DFT results

ScPd<sub>2</sub>Zn intermetallic (space group #225) by r²SCAN => ΔE<sub>f</sub> -0.80 eV/atom
LaMnNi<sub>4</sub> intermetallic (space group #65) by r²SCAN => site magnetic moment (max.) 3.63 μ_B, saturation magnetization 0.64 T, Fermi-level spin polarization magnitude 46 %, ferromagnetic stabilization energy relative to the lowest competing magnetic order 26 meV per magnetic atom [experiment: LaMnNi4 (alloy, P6/mmm): ordered moment = 3.25 μB (for Mn, 30 K, neutron powder diffraction)]
tetragonal Na<sub>3</sub>PS<sub>4</sub> (space group #114) by G0W0 with the Bethe-Salpeter equation (from r2SCAN) => calculated E<sub>g</sub>^opt (G0W0+BSE) 3.96 eV, lowest zero-momentum exciton energy E<sub>X</sub> (G0W0/BSE) 3.96 eV, calculated binding energy of the exciton associated with the optical gap 0.52 eV [experiment: band gap = 4.05 eV (powder, UV-vis diffuse reflectance)]
KInAt<sub>4</sub> (space group #23) by the RPA on the volume (on PBEsol's orbitals) => RPA equilibrium volume 48.05 Å^3/atom
zirconium iron antimonide (Zr<sub>5</sub>FeSb<sub>3</sub>) (space group #193) by r²SCAN => ρ<sub>calc</sub> 7.76 g/cc, decomposition energy (negative if stable) 19 meV/atom, cohesive energy (E<sub>coh</sub>) 5.22 eV/atom, total density of states (TDOS) at E<sub>F</sub> 0.56 per eV per atom
barium manganese titanium oxide (Ba<sub>2</sub>MnTiO<sub>6</sub>) (space group #160) by r2SCAN+U => calculated bandgap energy 2.43 eV
KH<sub>2</sub>SeI (space group #51) by HSE06 => calculated bandgap energy 4.61 eV
MnZrF6 (space group R-3) by HSE06 => HSE06 band gap reduction on ferromagnetic spin alignment 0.26 eV, HSE06 band gap E<sub>g</sub> for ferromagnetic ordering 5.68 eV
LiLaSiS4 (space group Ama2, #40) by PBE => ΔE<sub>f</sub> -1.44 eV/atom
vanadium manganese boride (VMn<sub>2</sub>B<sub>3</sub>) (space group #63) by r²SCAN (remark: the magnetic order is undecided) => magnetic moment per atom 0.00 μB per atom
SBr<sub>4</sub> (space group #198) by r2SCAN+rVV10 => magnetic moment per atom 0.00 μB per atom
lithium tungsten technetium oxide (Li<sub>2</sub>WTcO<sub>6</sub>) (space group #146), transition: Néel by r2SCAN linear response, mean field => linear-response MFA antiferromagnetic transition temperature T_N 134 K